First-principles data

- Au3NbSeTe3 (R3m): HSE06 hybrid DFT calculated band gap 1.55 eV
- HfTa2Nb3N6 (P-6m2): r2SCAN+SOC volume 10.8 Å³/atom
- BeCu2GeTeSe3 (P1): PET-OMat-S (machine-learned potential) volume 22.1 Å³/atom
- SrIn2O4 (Pnma): r2SCAN meta-GGA lattice constant a 9.851 Å, lattice constant b 3.276 Å, lattice constant c 11.53 Å, density 6.806 g/cm³, mean distance to the nearest neighbour 2.224 Å, shortest distance from In to its first shell of neighbours 2.145 Å; vs experiment: a = 9.809, b = 3.265, c = 11.449 Å (diffraction, on the paper's own axes)
- AuZnIn2 (P63/mmc): r2SCAN+SOC volume 22.2 Å³/atom
- KBeAs (P-6m2): HSE06 hybrid DFT calculated band gap 1.70 eV
- Ca5Sb2OTe (P4/mmm): SevenNet-0 (machine-learned potential) volume 27.7 Å³/atom
- BaAlAs2O8 (P-3m1), on the lattice of BaAlP2O8: DFT-LDA density of states within about 0.4 eV of the Fermi level 0.535 states/eV per atom
- In2CdF4 (I4/mmm), +2.4% biaxial strain in the (001) plane: r2SCAN+rVV10 energy relative to the unstrained cell 6.436 meV/atom, mean in-plane stress, positive in tension 2.594 GPa
- CsNaPH (P3m1): MACE-MPA-0 (machine-learned potential) volume 27.6 Å³/atom
- ScSnIO6 (P312): MACE-MPA-0 (machine-learned potential) volume 14.9 Å³/atom
- ZnAu2Al (P63/mmc): HSE06 hybrid DFT volume 17.2 Å³/atom
- 2H-WSe2 (P63/mmc), +1.2% shear strain between [11-20] and [1-100]: GFN1-xTB (tight binding) energy relative to the unstrained cell 0.673 meV/atom, shear stress 0.946 GPa
- kyawthuite (SbBiO4): r2SCAN meta-GGA volume 13.5 Å³/atom; vs experiment: volume 12.86 Å³/atom (293 K, diffraction)
- Cs3RbHFBr2 (Pm): DFT (PBEsol) energy of formation -1.62 eV/atom
- CrIn2SbO8 (Cmmm): SevenNet-0 (machine-learned potential) (remark: without LO-TO splitting) top optical phonon 683 cm-1
- NiSe2 (P-3m1), +2.4% biaxial strain in the (0001) plane: rVV10 density of states within about 0.2 eV of the Fermi level 0.509 states/eV per atom, mean Fermi velocity 4.705 10⁵ m/s, energy relative to the unstrained cell 10.43 meV/atom, mean in-plane stress, positive in tension 3.551 GPa
- In3Ga3Sb2AsP3 (Cm): r2SCAN meta-GGA density 5.128 g/cm³, mean distance to the nearest neighbour 2.482 Å, lattice constant a 15.66 Å, lattice constant b 4.182 Å, lattice constant c 9.914 Å, β of the conventional cell 105.7 °
- CaCoGeSi2 (I4mm): SCAN (remark: doubtful: it includes the strain energy of another functional's geometry) energy of formation -0.42 eV/atom
- AgCuTlInTe4 (I-4): r2SCAN meta-GGA (remark: without LO-TO splitting) top optical phonon 172 cm-1
- BeO (F-43m): AFQMC volume 6.9 Å³/atom; vs experiment: BeO (P63mc): volume 6.90 Å³/atom (diffraction)
- Zn4HgSeTe4 (I-4): MACE-MPA-0 (machine-learned potential) volume 29.8 Å³/atom
- TiRu3C2N2 (I4/mmm): rev-vdW-DF2 (remark: doubtful: it includes the strain energy of another functional's geometry) energy of formation 0.18 eV/atom
- Ta8Pd (I4/mmm), at 3 GPa: r2SCAN+SOC density of states within about 0.2 eV of the Fermi level 0.722 states/eV per atom
- SnPtS2Te2 (P2/m): rVV10 (remark: doubtful: it relaxed to a cell whose proportions differ from the given one's by over 8%) bulk modulus 39 GPa
- Mg2ScZn (F-43m): DFT (PBEsol) volume 19.2 Å³/atom
- SrPbSO6 (P312): r2SCAN+rVV10 volume 13.3 Å³/atom
- ScMnFe2Co2 (Imm2): DFT-LDA density of states within about 0.4 eV of the Fermi level 1.073 states/eV per atom, spin polarisation near the Fermi level -21.12 %, largest spin moment on one atom 3.371 μB
- Sc4SnO8 (C2/m), on the lattice of Ga4SnO8: DFT (PBEsol) (remark: without LO-TO splitting) top optical phonon 746 cm-1
- 4H-SiC, -3.6% biaxial strain in the (0001) plane: DD-RSH-CAM calculated band gap 3.07 eV; vs experiment: unstrained SiC (4H, P63mc): band gap 3.26 eV (300 K)
- CaGeN (P4/nmm), +3% uniaxial strain along [001]: MACE-MPA-0 (machine-learned potential) volume 16.4 Å³/atom
- HgBe4S5 (I-4m2), -2% uniaxial strain along [110]: PET-OMAD-S+D3(BJ) (machine-learned potential) volume 15.4 Å³/atom